Computed values

orthorhombic ordered Ti2BiSb2.5As0.5 (No. 38), -1.2% biaxial strain in the (010) plane / PET-OMat-S (machine-learned potential) / average volume per atom 21.7 Å3/atom
MoNi2 (Fd-3m) / WC / average volume per atom 11.9 Å3/atom
Cu (Fm-3m), +3.6% shear strain between [001] and [110] / GGA-PBEsol / DOS within ~0.2 eV of EF 0.299 states/eV per atom / ⟨vF⟩ 10.85 10⁵ m/s / isotropically averaged Drude plasma energy 9.114 eV / orientation-averaged ρλ product 6.478 10⁻¹⁶ Ω m² / strain energy per atom 4.162 meV/atom / tangential stress 3.346 GPa [expt.: unstrained Cu (Fm-3m): plasma energy = 9.3 eV (bulk, Drude parameter)]
LaCu2Zn3 (P6/mmm) / r2SCAN+SOC / average volume per atom 16.8 Å3/atom
orthorhombic AgCNS, -3% biaxial strain in the (001) plane / DFT-LDA / ⟨ε∞⟩ 4.085 / static refractive index n(0) averaged over directions 2.021
tetragonal MgSc2Ru (No. 123) / GGA-PBEsol / ΔHf -0.39 eV per atom
orthorhombic TiAuZnGa (No. 47) / r2SCAN+rVV10 / DOS within ~0.2 eV of EF 0.498 states/eV per atom / ⟨vF⟩ 4.963 10⁵ m/s
orthorhombic TaNb2Co2Mo (No. 65) / SG4 / DOS within ~0.2 eV of EF 0.911 states/eV per atom / arithmetic mean of the Voigt and Reuss shear moduli 69.82 GPa / Young's modulus (Voigt–Reuss–Hill average) 190.1 GPa / Poisson's ratio from the Hill-averaged bulk and shear moduli 0.361 / polycrystalline longitudinal sound velocity 5.406 km/s / speed of sound (shear waves, polycrystal) 2.519 km/s
CaMn2Sn2 (I4/mmm) / GGA-PBEsol / net magnetic moment μ 0.00 μ_B/atom
trigonal Mo3SSe3Te2 (No. 156), on the lattice of Zr3SSe3Te2 / r2SCAN+SOC (remark: doubtful: the run may have ended in a false, metastable or unconverged electronic or spin state) / net magnetic moment μ 0.03 μ_B/atom
tetragonal perovskite SrHfO3, +0.75% biaxial strain in the (110) plane / mTASK / theoretical energy band gap 5.67 eV [expt.: unstrained SrHfO3 (cubic perovskite, Pm-3m): band gap = 6.1 eV]
rhombohedral CaTaP2 (No. 166) / GGA-PBEsol / orientation-averaged ρλ product 14.34 10⁻¹⁶ Ω m² / bulk resistivity × MFP, basal plane 11.45 10⁻¹⁶ Ω m² / ρ × λ parallel to the c axis 28.89 10⁻¹⁶ Ω m² / Poisson's ratio from the Hill-averaged bulk and shear moduli 0.247 / polycrystalline longitudinal sound velocity 5.510 km/s / speed of sound (shear waves, polycrystal) 3.192 km/s
tetragonal GaAl2As2Sb (No. 119) / r²SCAN / unit-cell parameter a 4.132 angstrom / unit cell dimension c 17.55 angstrom / crystallographic density Dx 4.382 g/cm³ / average distance from each atom to its closest neighbor 2.508 angstrom
orthorhombic LaZn3Si (No. 42) / r2SCAN+SOC / DOS within ~0.4 eV of EF 0.272 states/eV per atom
rhombohedral La2ScAlO6 (No. 148) / PET-OMat-S (machine-learned potential) / lowest ω_opt(Γ) (< 0 if imaginary) 55.72 cm⁻¹ / lattice thermal conductivity at 300 K, averaged over x, y and z 2.689 W/(m·K) / 300 K lattice thermal conductivity (LTC) transverse to the c axis 2.458 W/(m·K) / κL along the c axis at 300 K 3.150 W/(m·K) / mean phonon thermal conductivity κph at 300 K, excluding phonon-isotope scattering 2.690 W/(m·K)
LaMg (Imma), on the lattice of LaIn / HSE / theoretical energy band gap 0.00 eV [expt.: unstrained LaMg (Pm-3m): band gap = 0 eV (a metal, no gap)]
tetragonal WSi (No. 129) / GW (G0W0@PBEsol) / theoretical energy band gap 0.00 eV
hexagonal close-packed Ti, +1.5% biaxial strain in the (10-10) plane / spline MEAM (force field) / average volume per atom 17.7 Å3/atom [expt.: unstrained Ti (P63/mmc): volume = 17.66 Å³/atom (diffraction)]
trigonal Hg3Se2Te (No. 156) / PET-OMat-S (machine-learned potential) / arithmetic mean of the Voigt and Reuss shear moduli 13.82 GPa / Young's modulus (Voigt–Reuss–Hill average) 36.91 GPa / elastic constant C11 60.61 GPa / elastic constant C12 26.96 GPa / elastic constant C13 23.84 GPa / elastic constant C33 65.40 GPa
orthorhombic Co2C (No. 58), -2.4% uniaxial strain along [100] / r2SCAN+rVV10 / theoretical energy band gap 0.00 eV
tetragonal TiTaZrAl5 (No. 123) / PET-OMat-S (machine-learned potential) / arithmetic mean of the Voigt and Reuss shear moduli 62.66 GPa / Young's modulus (Voigt–Reuss–Hill average) 158.8 GPa / elastic constant C11 165.6 GPa / elastic constant C12 97.64 GPa / elastic constant C13 77.20 GPa / elastic constant C33 185.6 GPa
VW3 (P4/mmm) / WC (remark: doubtful: it includes the strain energy of another functional's geometry) / relative total energy (Fm-3m phase taken as zero) 11.89 meV/atom
TiIrZnAl (F-43m) / MS0 (remark: doubtful: the gap is so narrow that the bands may be inverted) / hole effective mass (harmonic mean over directions) 0.574 m₀
InGa4As3Sb2 (R3m) / r²SCAN / lowest ω_opt(Γ) (< 0 if imaginary) 36.43 cm⁻¹
TiMo3 (P4/nmm) / HSE (remark: doubtful) / DOS within ~0.2 eV of EF 0.546 states/eV per atom
HgTl2Cl2 (I4/mmm) / PET-MAD-S 1.6 (machine-learned potential) (remark: without LO-TO splitting) / ω_max(Γ) 141 cm⁻¹
rhombohedral perovskite LaCoO3 / vdW-DF / DOS within ~0.2 eV of EF 0.477 states/eV per atom
tetragonal CaCo2Si2 (No. 139), +3% uniaxial strain along [110] / r²SCAN (remark: without LO-TO splitting) / ω_max(Γ) 389 cm⁻¹
Sn2PbSi (P3m1) / PET-MAD-S 1.6 (machine-learned potential) / average volume per atom 32.8 Å3/atom
tetragonal Sc2HfLi (No. 123) / GGA-PBEsol / elastic constant C13 27.56 GPa / elastic constant C33 43.07 GPa / elastic constant C44 25.10 GPa / Poisson's ratio from the Hill-averaged bulk and shear moduli 0.262 / polycrystalline longitudinal sound velocity 3.732 km/s / speed of sound (shear waves, polycrystal) 2.118 km/s
trigonal ordered Si0.4375Ge0.5625 (No. 156), +0.8% uniaxial strain along [0001] / r²SCAN / theoretical energy band gap 0.38 eV
cubic K2NaIrH6 (No. 225), -1.6% biaxial strain in the (110) plane / HSE / theoretical minimum direct band gap 3.946 eV